Formula	Symmetry	System	experiment	Theory	Result
FeGa2Ge	P42/mnm	-	-	r2SCAN	formation energy from the elements 0.0 eV/atom
YbHfRe4	No. 164	-	-	r2SCAN	net magnetic moment μ 0.0 μB/atom
Li4CoO4	No. 63	-	-	PBE	formation energy from the elements -1.6 eV/atom
Ta3WBTe4	No. 46	spin-paired calculation	-	r2SCAN+rVV10	formation energy from the elements -0.4 eV/atom
LaPtAs	No. 139	-	-	PBE	calculated bandgap 0.0 eV
TlZrS2	P63/mmc	no spin	-	r2SCAN	ρ 5.72 g/cc; cohesive energy 4.77 eV/atom; Fermi-level density of states 0.51 per eV per atom
Lu3NiPd2Ga3	No. 189	-	-	r2SCAN	shear modulus G 34 GPa; Young's modulus of elasticity 92 GPa
Sr2FeNbO6	Fm-3m	-	-	r2SCAN	formation energy from the elements -2.9 eV/atom
Cs5HoTe4	Pmmn	-	-	PBE	ρ 3.65 g/cc; energy relative to the most stable decomposition products 30 meV/atom
HfFe2Si2	No. 139	spin-paired calculation	-	r2SCAN	formation energy from the elements -0.4 eV/atom
monoclinic RbTaO3	No. 12	-	volume 16.53 Å³/atom (diffraction)	r2SCAN	V/N 17 A^3/atom
CoFeF6	No. 14	-	-	r2SCAN+U	ρ 3.83 g/cc; energy relative to the most stable decomposition products 1 meV/atom